When Cs2AuP (Cmcm) is calculated with PBE, the density is 5.60 g/cm³, the energy above competing phases is -87 meV/atom and the cohesive energy is 2.46 eV/atom.

We ran r2SCAN on SrPtSi (P2_13) and found that its shear modulus is 30 GPa and its Young's modulus is 81 GPa.

When MnCoCuSn (F-43m) is calculated with r2SCAN, the largest atomic moment is 3.79 μB, the magnetisation is 0.00 T, the size of the spin polarisation at Fermi level is 0.0 % and the lead of parallel spins over the best other order is -5 meV per magnetic atom.

When TiSiO4 (P6_3mc) is calculated with HSE06, the calculated least direct gap is 5.85 eV.

When Cr2CCl2 (R-3m) is calculated with r2SCAN, the calculated least direct gap is 1.46 eV.

We ran r2SCAN on CoNi3Al3Si (P1) and found that its energy of formation is -0.58 eV/atom.

Experimentally, Bi2Ge3Te6 (R-3m) has a band gap of 0.24 eV (0 K, intrinsic conductivity against temperature). When Bi2Ge3Te6 (R3m) is calculated with HSE06, the calculated least direct gap is 0.53 eV.

When BaSrCl4 (Pmc21) is calculated with r2SCAN+rVV10, the density is 3.74 g/cm³, the energy above competing phases is 8 meV/atom and the cohesive energy is 4.55 eV/atom.

We ran PBEsol+DMFT at 600 K with a fixed double counting on Co4NiPt (P-6) (double counting: fixed, kelvin: 600) and found that its magnetic ions' share of the states at the poorer edge of the gap by DMFT, taken as 0 if there is no gap or a wide band sets it is 0.0 %.

When GdMg5Rh4 (P4/m) is calculated with r2SCAN, the volume is 16.9 Å³/atom.

When Cs2TiI6 (P-3m1) is calculated with rev-vdW-DF2, the net moment is 0.00 μB/atom.

We ran PBE on SnPSe3 (P2_1/c) and found that its energy of formation is -0.26 eV/atom.